DFT results

Q: What does PBEsol give for Mg5 Se8 Sn3 [R-3m]?
A: The volume per atom is 22.9 Å^3/atom.

Q: What does PBEsol give for As2 Cd1 Mg1 P2 Sn2 [P1] (+3% uniaxial strain along [100], other dimensions held)?
A: The frequency of the lowest Γ-point optical mode (negative values denote imaginary frequencies) is 57.92 cm⁻¹.

Q: What does PET-OMat-S (machine-learned potential) give for MgCaSe2 [R3m]?
A: The K0 is 36 GPa.

Q: What does HSE06 give for Ba1 Ca2 S6 Sr3 [Cm]?
A: The formation energy is -2.30 eV atom⁻¹.

Q: What does PBEsol give for Ba2 In1 O6 Ru1 [Fm-3m] (+1% biaxial strain in the (111) plane) (remark: not the ground state)?
A: The frequency of the lowest Γ-point optical mode (negative values denote imaginary frequencies) is -60.90 cm⁻¹.

Q: What does PBEsol give for TiNbNi [Fmmm]?
A: The volume per atom is 14.7 Å^3/atom.

Task: estimate the HSE06 result for Co1 Ga5 Y1 [P4/mmm].
Answer: calculated Eg 0.00 eV
In the lab, it shows a band gap of 0 eV (a metal, no gap).

Task: estimate the TM result for Cu2 In1 Rh1 [P4/mmm] (+2.4% uniaxial strain along [001]).
Answer: volume per atom 14.1 Å^3/atom